Calculated properties

At the r2SCAN+rVV10 level, orthorhombic cesium lithium mercury sulfide CsLi₃Hg₂S₄ in Cmme shows a volume of 22.8 Å³/atom.

At the r2SCAN level, EuRuSi in P4/nmm shows a formation energy of -0.73 eV/atom.

At the r2SCAN+U level, BiMnO3 in C2/c shows a volume of 12.3 Å³/atom.

At the r2SCAN+U fit to orders, Monte Carlo level, ilmenite-type MnCoO₃ shows a Curie temperature by the fit to orders of 213 K. In the lab, it shows a Curie temperature of 391 K.

According to HSEsol, orthorhombic rubidium palladium selenide Rb₂Pd₃Se₄ in Fmmm has a formation energy of -0.89 eV/atom.

At the PBE level, hexagonal tantalum rhodium boride Ta₇Rh₃B₈ in P6/mmm shows a density of 13.34 g/cm³, an energy above competing phases of 43 meV/atom, a cohesive energy of 7.59 eV/atom and a states at Fermi level of 0.51 per eV per atom.

According to r2SCAN, orthorhombic strontium lutetium magnesium oxide SrLu₂MgO₅ in Cmcm has a magnetic moment of 0.00 μB/atom.

According to PBE, trigonal intermetallic MgIrSn₃ in P3₁21 has a volume of 23.1 Å³/atom.

At the r2SCAN+rVV10 level, orthorhombic IrO₂H in Pmn2₁ shows a calculated least direct gap of 2.08 eV.

At the r2SCAN level, orthorhombic sodium gallium tin oxide Na₃GaSnO₅ in Pna2₁ shows a formation energy of -1.85 eV/atom.

According to r2SCAN, Heusler PbPd₂U has a calculated band gap of 0.00 eV.

At the r2SCANh level, orthorhombic barium titanium oxide shows a calculated band gap of 3.54 eV. In experiments on BaTiO3 (P4mm), the band gap is 3.05 eV (ceramic, 298 K).

According to r2SCAN+D4, LiLa2BiI6 in Cm has a volume of 39.7 Å³/atom.

According to HSE06, monoclinic copper titanium oxide Cu₂TiO₃ in C2/m has a formation energy of -1.80 eV/atom.

At the r2SCAN+rVV10 level, CsK2P in P-3m1 shows a formation energy of -0.36 eV/atom.

According to HSE06, monoclinic lutetium nickelate has a largest atomic moment of 1.63 μB, a magnetisation of 0.23 T and a lead of parallel spins over the best other order of 2 meV per magnetic atom. Measurements on it find an ordered moment of 1.4 μB (monoclinic P21/n, for Ni, larger-moment Ni site, charge-ordered).

At the r2SCAN level, rhombohedral cerium aluminum carbide Ce₂Al₉C₈ in R3m shows a density of 4.33 g/cm³, an energy above competing phases of 16 meV/atom, a cohesive energy of 5.63 eV/atom and a states at Fermi level of 0.14 per eV per atom.

At the PBE level, monoclinic AuAgP₂O₆ in Cm shows a formation energy of -1.46 eV/atom.

According to r2SCAN0, cubic LiSrAlF₆ (lithium strontium aluminum fluoride) in F4̄3m has a calculated least direct gap of 11.53 eV, a density of 3.69 g/cm³ and an energy above competing phases of 28 meV/atom. When LiSrAlF6 (P-31c) is measured, the optical gap is 10.4 eV (optical absorption edge). When LiSrAlF6 (trigonal, P-31c) is measured, the density is 3.45 g/cm³ (300 K).

At the r2SCAN+rVV10 level, orthorhombic lithium magnesium indium telluride LiMg₂InTe₄ in Pmn2₁ shows a formation energy of -0.88 eV/atom.

At the r2SCAN+U level, double perovskite OsFeCa₂O₆ shows a density of 6.16 g/cm³ and an energy above competing phases of -37 meV/atom.

At the r2SCAN+D4 level, SbAsCl2F6 in Pmmn shows a lowest optical vibration at Γ of 21 cm⁻¹ and a highest vibration at Γ, with the longitudinal shift of 689 cm⁻¹.

According to an independent-particle absorption spectrum (r2SCAN, shifted to HSE06's gap), cubic cesium sodium molybdenum fluoride Cs₂NaMoF₆ in Fm3̄m (gap: HSE06, wavelength: 589, thickness: 500) has a Abbe number of 79.5.

At the HSE06 level, RbBi2IF6 in Imm2 shows a calculated least direct gap of 4.52 eV.

At the r2SCAN level, defect chalcopyrite zinc thiogallate in I4̄ shows a calculated least direct gap of 2.93 eV.

According to HSE06, Na2NiFe2O5 in P21/m has a band gap by HSE06 of 2.78 eV.

At the r2SCAN level, orthorhombic sodium copper titanium sulfide NaCuTiS₃ in Cmcm shows a formation energy of -1.22 eV/atom.

According to PBE, V6ZnP in Pm-3 has a volume of 13.0 Å³/atom.

According to r2SCAN+D4, hexagonal IrTeBr in P6₃mc has a volume of 26.0 Å³/atom.

According to r2SCAN, Sr2CrReO6 in Fm-3m has a volume of 11.9 Å³/atom.

According to HSE06, Li4TaO4F in C2/m has a calculated band gap of 4.21 eV.

According to PBE, hexagonal intermetallic PrRu₂Be₃ in P6/mmm has a formation energy of -0.13 eV/atom.